Calculated properties

Task: estimate the DFT (PBEsol) result for ordered Sn<sub>0.25</sub>Si<sub>0.75</sub> (Fmm2, orthorhombic) (ε<sub>biax</sub> = -1.5% in the (010) plane).
Answer: longest distance from Sn to its first shell of neighbours 2.607 Å and strain normal to the (010) plane 1.345 %

Task: estimate the r2SCAN meta-GGA result for W6AlSiC4 (P-6m2) (+1% uniaxial strain along [1-100]).
Answer: density of states within about 0.4 eV of the Fermi level 0.579 states/eV per atom

Q: What does DFT-LDA give for GaB<sub>3</sub>PSb<sub>2</sub>As (Pm, monoclinic)?
A: The density of states within about 0.2 eV of the Fermi level is 0.141 states/eV per atom.

Q: What does r2SCAN meta-GGA give for ZrNbN<sub>2</sub> (R-3m, rhombohedral) (remark: doubtful: it includes the strain energy of another functional's geometry)?
A: The energy relative to the P3m1 order is -18.73 meV/atom.

Q: What does PW91 give for SnGeN2 (Ima2) (+1% biaxial strain in the (001) plane)?
A: The volume is 14.9 Å³/atom.

Task: estimate the DFT (PBE) result for h-BaTiO<sub>3</sub> (-2% [1-100] uniaxial strain).
Answer: lattice constant a 5.685 Å, lattice constant c 14.10 Å, density 5.811 g/cm³, mean distance to the nearest neighbour 2.140 Å, shortest distance from Ti to its first shell of neighbours 1.951 Å and longest distance from Ti to its first shell of neighbours 2.011 Å
Experiment gives unstrained BaTiO3 (hexagonal, P63/mmc) a = 5.735, c = 14.05 Å and a density of 5.806 g/cm³.

Task: estimate the DFT (PBE) result for ordered InAl<sub>0.5</sub>Ga<sub>0.5</sub>S<sub>3</sub> (Cm, monoclinic).
Answer: density 3.973 g/cm³, mean distance to the nearest neighbour 2.410 Å, lattice constant a 16.02 Å, lattice constant b 3.789 Å, lattice constant c 7.271 Å and β of the conventional cell 100.8 °

Task: estimate the DFT (PBEsol) result for CrSi2-type HfSn<sub>2</sub> (ε<sub>biax</sub> = -1.2% in the (0001) plane).
Answer: volume 21.4 Å³/atom

Q: What does HSE06@PBE give for an ultrathin sheet of CdPb<sub>3</sub>O<sub>4</sub>?
A: The calculated smallest direct gap is 2.734 eV.

Task: estimate the DFT (PBEsol) result for TaNb3TiN5 (R3m) (at 4 GPa).
Answer: density of states within about 0.2 eV of the Fermi level 0.434 states/eV per atom

Task: estimate the r2SCAN meta-GGA result for KLaTiO<sub>4</sub> (P4/nmm, tetragonal) (ε<sub>biax</sub> = +0.8% in the (001) plane).
Answer: volume 14.3 Å³/atom
Experiment gives unstrained KLaTiO4 (P4/nmm) a volume of 14.20 Å³/atom (298 K, diffraction).

Task: estimate the DFT (PBE) result for ordered Zr<sub>0.25</sub>Ti<sub>0.75</sub>Si (Cmc2<sub>1</sub>, orthorhombic) (ε<sub>biax</sub> = +1.5% in the (100) plane).
Answer: calculated band gap 0.00 eV

Q: What does r2SCAN meta-GGA give for Ag<sub>2</sub>CdGeO<sub>4</sub> (P-3m1, trigonal)?
A: The density of states within about 0.2 eV of the Fermi level is 0.319 states/eV per atom.

Task: estimate the DFT (PBEsol) result for AgCuNiSn (Pmn2<sub>1</sub>, orthorhombic).
Answer: calculated band gap 0.00 eV

Q: What does DFT (PBEsol) give for cubic perovskite CsCdF3 (Pm-3m)?
A: The lowest optical phonon at the zone centre (negative if imaginary) is 75.98 cm⁻¹, the mean electronic relative permittivity is 2.706, the long-wavelength refractive index (mean over directions) is 1.645 and the birefringence (extraordinary less ordinary index) is 0.000.

Task: estimate the TASK result for zinc-blende AlP (F-43m, cubic).
Answer: calculated band gap 2.47 eV
Experimentally, it has a band gap of 2.42 eV (298 K).

Task: estimate the DFT (PBE) result for ordered Zr<sub>0.5</sub>Ti<sub>0.5</sub>O<sub>2</sub> (Pc, monoclinic) (-0.75% [100] uniaxial strain) (remark: doubtful).
Answer: mean electron mass 1.84 m_e

Task: estimate the PBE+D3(BJ) result for SnGe2SiO8 (C2/m) (-1% uniaxial strain along [001]).
Answer: mean electron mass 0.25 m_e

Task: estimate the r2SCAN+rVV10 result for ordered W<sub>0.5</sub>Mo<sub>0.5</sub>STe (P-6m2, hexagonal).
Answer: energy of formation -0.56 eV/atom

Task: estimate the PET-OMAD-S+D3(BJ) (machine-learned potential) result for As<sub>2</sub>S<sub>3</sub> (C2/m, monoclinic) (remark: without LO-TO splitting).
Answer: top optical phonon 330 cm-1

Task: estimate the r2SCAN meta-GGA result for Zr<sub>2</sub>NbCN<sub>2</sub> (Cm, monoclinic) (Cm-ordered, unlike-pair fraction 67%).
Answer: energy of formation -1.09 eV/atom

Task: estimate the DFT (PBE) result for La2WO6 (I-42m) (+2% biaxial strain in the (001) plane).
Answer: energy relative to the unstrained cell 4.860 meV/atom and mean in-plane stress, positive in tension 2.246 GPa

Q: What does rigid-ion Morse (force field) give for CaMgSi<sub>2</sub>O<sub>6</sub> diopside (ε<sub>biax</sub> = +1% in the (001) plane)?
A: The volume is 11.5 Å³/atom.
As measured, unstrained CaMgSi2O6 (C2/c) has a volume of 10.98 Å³/atom (diffraction).

Q: What does DFT (PBE) give for cubic double perovskite Ba<sub>2</sub>CaMoO<sub>6</sub> (ε<sub>biax</sub> = +3% in the (001) plane)?
A: The calculated smallest direct gap is 2.103 eV.

Task: estimate the DFT (PBEsol) result for Gd<sub>2</sub>O<sub>2</sub>Se (P-3m1, trigonal) (+0.75% [0001] uniaxial strain).
Answer: lowest optical phonon at the zone centre (negative if imaginary) 102.1 cm⁻¹

Task: estimate the DFT-LDA result for ordered NiGe<sub>0.625</sub>Si<sub>0.375</sub> (Pm, monoclinic) (applied [100]–[010] shear of +4.5%).
Answer: density of states within about 0.4 eV of the Fermi level 0.320 states/eV per atom

Q: What does DFT (PBE) give for BaEuAl8 (Cmmm)?
A: The density is 3.734 g/cm³, the mean distance to the nearest neighbour is 2.804 Å, the lattice constant a is 6.305 Å, the lattice constant b is 11.26 Å, the lattice constant c is 6.327 Å and the mean distance from the Eu site to its 16 nearest neighbours is 3.501 Å.

Task: estimate the DFT (PBEsol) result for AuNi6Al (P4/mmm).
Answer: net moment 0.24 μB/atom

Q: What does PBE0 give for ordered Cd<sub>0.5</sub>Zn<sub>0.5</sub>Se (P-4m2, tetragonal)?
A: The calculated band gap is 2.56 eV.
Experimentally, Cd0.5Zn0.5Se (alloy, F-43m) has a band gap of 2.1 eV (experimental value quoted from Adachi's 2009 compilation).

Task: estimate the DFT-LDA result for Pd<sub>8</sub>In<sub>2</sub>Se (P4/mmm, tetragonal) (applied [100]–[001] shear of +2.25%).
Answer: mean distance to the nearest neighbour 2.626 Å, shortest distance from In to its first shell of neighbours 2.742 Å and longest distance from In to its first shell of neighbours 2.830 Å

Task: estimate the DFT (PBEsol) result for Ta<sub>2</sub>NbVC<sub>3</sub> (R3m, rhombohedral) (external pressure of 15 GPa).
Answer: density of states within about 0.2 eV of the Fermi level 0.420 states/eV per atom

Q: What does DFT-LDA give for an ultrathin sheet of V<sub>3</sub>GeSe<sub>8</sub> (under an in-plane biaxial strain of +1.2%) (remark: doubtful)?
A: The work function is 5.49 eV.